At the DFT-r2SCAN level, the (10-2) Mn4Fe3Al surface [Cm] shows a surface energy of 1.89 J/m2.
At the r2SCAN+rVV10 level, Ag2CdSn3Se8 [R-3m] shows a density of 6.06 g/cm³, a cohesive energy of 3.23 eV/atom and a states at Fermi level of 0.005 per eV per atom.
At the DFT-r2SCAN level, LaGd3 [P63/mmc] shows a formation energy of 0.01 eV/atom.
At the the study of adsorption in HSE06 (starting from r2SCAN's structures) level, the (10-12) surface of Ho3P2Se [P-3m1] shows an adsorption energy of H by HSE06 of 0.25 eV.
According to r2SCAN+rVV10, Ge4SiS6 [Cc] has a formation energy of -0.30 eV/atom.
According to r2SCAN+rVV10, YbMg2Bi2 [P-3m1] has a bulk modulus of 42 GPa. In the lab, it shows a bulk modulus of 37.6 GPa (synchrotron XRD in a diamond anvil cell).
At the r2SCAN+rVV10 level, a neutral I vacancy in LiAuI4 [P21/c] (I-rich) shows a formation energy of 1.11 eV.
At the the study of doping limits (r2SCAN, against HSE06's band edges) level, Ti9SnO20 [C2/m] shows a n-type doping limit below the conduction-band bottom of 0.199 eV and a p-type doping limit above the valence-band top of 1.43 eV.